Calculated properties

## Zr3TiO8 [I-42m], +2% biaxial strain in the (001) plane, other dimensions held
DFT (PBE) results
average nearest-neighbor distance: 2.009 Å
minimum distance from O to its nearest neighbors: 1.872 Å
d_max from O to its first coordination shell: 2.256 Å

## AuZn [Pm-3m], on the lattice of CuZn
RPBE results
DOS within ~0.2 eV of E_F: 0.214 states/eV per atom
⟨v_F⟩: 15.58 10⁵ m/s
arithmetic mean of the Voigt and Reuss shear moduli: 53.40 GPa
VRH Young's modulus: 150.8 GPa
C11: 306.3 GPa
C12: 277.1 GPa

## HfZrTi2O8 [P422], -3% uniaxial strain along [110]
r2SCAN meta-GGA results
average lateral strain: 1.098 %

## fcc ruthenium metal
DFT (PBE) results
C44: 248.1 GPa
polycrystalline Poisson's ratio ν (Hill average): 0.248
polycrystalline longitudinal sound velocity: 6.783 km/s
polycrystalline transverse sound velocity: 3.927 km/s
Debye temperature Θ_D from the average sound velocity: 542.0 K
lab value: Ru (A3, P63/mmc): Debye temperature 580 K; Ru (P63/mmc): transverse speed of sound 3668 m/s (polycrystal, 293 K); Ru (hcp, P63/mmc): Poisson's ratio 0.251, longitudinal speed of sound 6530 m/s (293 K)

## ilmenite LN, -1.2% (0001) biaxial strain
PET-OMat-S (machine-learned potential) results
remark: without LO-TO splitting
maximum zone-center phonon frequency (no LO-TO splitting): 761 cm-1
lab value: unstrained LiNbO3 (R-3): highest zone-centre phonon 738 cm⁻¹ (powder, Raman scattering)

## GeSi4C5 [R3m]
GFN1-xTB (tight binding) results
calculated bandgap energy: 2.44 eV

## Pb3C2Ge [P3m1], at 3 GPa
DFT-LDA results
DOS within ~0.4 eV of E_F: 0.195 states/eV per atom

## LiAgCl3 [No. 161]
DFT (PBEsol) results
calculated bandgap energy: 0.00 eV

## Fe6CoNi [P4/mmm]
PET-OMat-S (machine-learned potential) results
B_0: 163 GPa

## cubic perovskite PbSnO3 [Pm-3m]
DFT (PBE) results
polycrystalline Poisson's ratio ν (Hill average): 0.269
polycrystalline longitudinal sound velocity: 5.338 km/s
polycrystalline transverse sound velocity: 3.003 km/s
Debye temperature Θ_D from the average sound velocity: 412.2 K

## Au4GaPb [No. 146]
revPBE+D3(BJ) results
DOS within ~0.2 eV of E_F: 0.360 states/eV per atom

## beta-Ge3N4 [P63/m]
DFT (PBEsol) results
remark: without LO-TO splitting
maximum zone-center phonon frequency (no LO-TO splitting): 890 cm-1
lab value: Ge3N4 (Fd-3m): highest zone-centre phonon 856 cm⁻¹ (powder, Raman spectroscopy)